Calculated properties

crystal; symmetry; case; method; remark; result; observed
Lu4PdCd; F-43m; on the lattice of Lu4NiCd; DFT-PBEsol; -; "average nearest-neighbour interatomic distance 2.874 Å; ⟨d⟩ from the Pd site to its 6 NNs 2.744 Å"; -
tantalum pentoxide (Ta2O5); Pbam; -; DFT-PBE; -; cell volume per atom 17.9 Å^3/atom; Ta2O5 (Pmmm): volume = 12.73 Å³/atom (diffraction)
Sr2TiSnO6; P4/mbm; -; SCAN; -; calculated electronic band gap 2.38 eV; -
MgRuO3; C2/c; -; r²SCAN+rVV10; doubtful: it includes the strain energy of another functional's geometry; E_f -1.82 eV atom⁻¹; -
NaCl-type aluminum phosphide; -; -; WC; -; "density of states N(E) averaged over approximately EF ± 0.2 eV 0.328 states/eV per atom; average Fermi velocity 6.631 10⁵ m/s"; -
FePd3; P4/mmm; constrained to the FeCo3 lattice; DFT-PBE; -; magnetic moment 0.75 μB per atom; unstrained FePd3 (Cu3Au type, Pm-3m): saturation moment per atom = 1.06 μB (300 K)
Pb2HfTiO6; P4mm; -; MACE-MPA-0 (machine-learned potential); -; cell volume per atom 13.8 Å^3/atom; -
Sc2InAlN4; R-3m; (0001) biaxial strain, ε = +2.4%; PET-OMat-S+D3(BJ) (machine-learned potential); -; "energy difference ΔE with respect to the unstrained lattice 17.46 meV/atom; avg. in-plane stress (+ = tension) 10.41 GPa"; -
LiNbCl3; P6_3/mmc; -; DFT (r2SCAN); -; "C11 44.00 GPa; C12 35.59 GPa; C13 12.23 GPa; C33 64.01 GPa; C44 -1.11 GPa"; -
Ba2Ag2PAs; P-6m2; -; SevenNet-0 (machine-learned potential); -; "Hill shear modulus 20.80 GPa; isotropic Young's modulus in the Voigt–Reuss–Hill (VRH) scheme 54.25 GPa; C11 90.29 GPa; C12 42.23 GPa; C13 27.82 GPa; C33 56.14 GPa"; -
cubic potassium manganese fluoride; -; ferromagnetic; DFT-PBEsol; -; cell volume per atom 14.6 Å^3/atom; KMnF3 (Pm-3m): volume = 14.70 Å³/atom (298 K, diffraction)
FeLa2BiO6; R-3; -; MACE-MPA-0 (machine-learned potential); -; cell volume per atom 14.9 Å^3/atom; -
Zr2CN; R-3m; (0001) biaxial strain, ε = +0.75%; PET-OMAD-S (machine-learned potential); -; cell volume per atom 12.4 Å^3/atom; -
Hf4CoCu; C2/m; -0.75% strain applied along the [010] axis; MACE-MPA-0 (machine-learned potential); -; cell volume per atom 18.2 Å^3/atom; -
PdPTe; Cm; -; MACE-MPA-0 (machine-learned potential); doubtful: it relaxed to a cell whose proportions differ from the given one's by over 8%; cell volume per atom 20.0 Å^3/atom; -
ScYGa2N4; Pm; -; hybrid DFT (HSE06); -; calculated electronic band gap 2.95 eV; -
WMoS2Se2; P-6m2; (0001) biaxial strain, ε = +2.4%; MACE-MPA-0+D3(BJ) (machine-learned potential); -; lowest optical phonon frequency at Γ (imaginary shown as negative) 16.14 cm^-1; -
W2S3Se; P2/m; -; PBE+D3(BJ); -; "mass density 8.346 g/cm^3; average nearest-neighbour interatomic distance 2.426 Å; a-axis lattice constant 5.508 Å; unit cell dimension b 3.184 Å; cell parameter along the c axis 12.32 Å; angle between the a and c axes of the conventional cell 90.52 °"; -
ZrNbCu2; Amm2; -; DFT-PBE; -; "density of states N(E) averaged over approximately EF ± 0.2 eV 0.982 states/eV per atom; average Fermi velocity 1.883 10⁵ m/s"; -
Pt4Pd2Si3; Amm2; -; rev-vdW-DF2; -; calculated electronic band gap 0.00 eV; -
InGaN2; P3m1; (0001) biaxial strain, ε = +2%; DFT-PBEsol; -; "energy difference ΔE with respect to the unstrained lattice 8.889 meV/atom; avg. in-plane stress (+ = tension) 5.598 GPa"; -
Janus SnSSe; P3m1; -; PBE+D3(BJ); -; "a-axis lattice constant 3.753 Å; cell parameter along the c axis 5.907 Å; mass density 5.293 g/cm^3; average nearest-neighbour interatomic distance 2.643 Å"; -
Fe4S3Te; P4mm; +3% biaxial strain in the (001) plane, other dimensions held; PBE+D3(BJ); doubtful; "average nearest-neighbour interatomic distance 2.208 Å; distance from tellurium to the closest atom in its first coordination shell 2.481 Å; maximum distance from Te to its first-shell neighbors 2.481 Å"; -
zinc metastannate (ZnSnO3); R32; -; MACE-MPA-0 (machine-learned potential); -; "C44 46.28 GPa; Poisson's ratio from the Hill-averaged bulk and shear moduli 0.357; longitudinal sound speed in the polycrystalline material 5.858 km/s; transverse elastic wave velocity in the polycrystal 2.765 km/s; Debye characteristic temperature from elastic data 406.4 K"; -